At the r2SCAN+rVV10 level, MgHg2Cd2Se5(1110) surface (space group #119) (terminated by MgHg2Cd2Se5 over MgHg2Cd2Se5, from the bulk band edges) shows a conduction band minimum below the vacuum level of 5.24 eV.

According to HSE06 hybrid DFT, BaCu2SnS4(10-11) surface (space group #152) (terminated by a half-occupied layer of Ba over S, from the bulk band edges) has a conduction band minimum below the vacuum level of 2.75 eV. As measured, BaCu2SnS4 (P3121) has an electron affinity of 3.28 eV (film, UPS and inverse photoemission).

According to r2SCAN+rVV10, the (21-30) surface of wurtzite GaSb (space group P63mc) (ending in GaSb over GaSb, from the bulk band edges) has a conduction band minimum below the vacuum level of 4.07 eV. When GaSb (zinc blende, F-43m) is measured, the electron affinity is 4.06 eV.

At the HSE06 hybrid DFT level, C12H10N2O4SZn(011) surface (space group #15) (terminated by H (out of CH3) over N (out of HNO), CH (out of C2H), C (out of C2H), H, HO (out of HNO), CH2 (out of CH3) and H, from the bulk band edges) shows a conduction band minimum below the vacuum level of 3.76 eV.